{"compound": "ScInAlN3", "space_group": "Cm", "method": "DFT-PBEsol", "calculated direct gap Eg,dir [eV]": 2.068}
{"compound": "orthorhombic SrZrO3", "space_group": "Amm2, no. 38", "method": "HSE06@PBE", "calculated direct gap Eg,dir [eV]": 5.666}
{"compound": "rhombohedral Y2ZnO4", "space_group": "R3m, no. 160", "method": "DFT-HSE06", "calculated direct gap Eg,dir [eV]": 3.841}
{"compound": "monoclinic Cd3HgSTe3", "space_group": "Pm, no. 6", "system": "under biaxial strain of +1% in the (100) plane, other dimensions fixed", "method": "RPBE", "remark": "doubtful: the gap is so narrow that the bands may be crossed or inverted", "calculated direct gap Eg,dir [eV]": 0.109}
{"compound": "cubic AlP", "method": "GW (G₀W₀@PBE)", "calculated direct gap Eg,dir [eV]": 4.327, "experimental value": "smallest direct gap = 3.63 eV (zincblende, 4 K, optical)"}
{"compound": "monoclinic ordered SnS0.75Se1.25", "space_group": "Cm, no. 8", "system": "Cm ordered phase, 46% dissimilar pairs", "method": "HSEsol", "calculated direct gap Eg,dir [eV]": 1.340}
{"compound": "Sb2O3", "space_group": "Fdd2", "method": "HSE03", "calculated direct gap Eg,dir [eV]": 4.429, "experimental value": "Sb2O3 (orthorhombic, Pccn): optical gap = 3.3 eV"}
{"compound": "Y2Ti2O5S2", "space_group": "I4/mmm", "method": "HSEsol", "calculated direct gap Eg,dir [eV]": 1.746, "experimental value": "band gap = 1.9 eV (Ruddlesden-Popper type layered perovskite, tetragonal, powder, UV-vis diffuse reflectance spectroscopy)"}
{"compound": "tetragonal AgCuIn2S4", "space_group": "I-4, no. 82", "method": "DFT-PBE", "remark": "doubtful: the gap is so narrow that the bands may be crossed or inverted", "calculated direct gap Eg,dir [eV]": 0.046}
{"compound": "InAlAsSb", "space_group": "R3m", "method": "WC", "remark": "doubtful: the gap is so narrow that the bands may be crossed or inverted", "calculated direct gap Eg,dir [eV]": 0.054}
{"compound": "anatase TiO2", "method": "DFT-HSE06", "calculated direct gap Eg,dir [eV]": 4.008, "experimental value": "smallest direct gap = 3.98 eV (anatase, experiment quoted from earlier work)"}
{"compound": "Al2O3", "space_group": "C2/m", "system": "at 7.5 GPa", "method": "RPBE", "calculated direct gap Eg,dir [eV]": 5.240, "experimental value": "Al2O3 (α, R-3c) at ambient pressure: band gap = 8.7 eV (single crystal)"}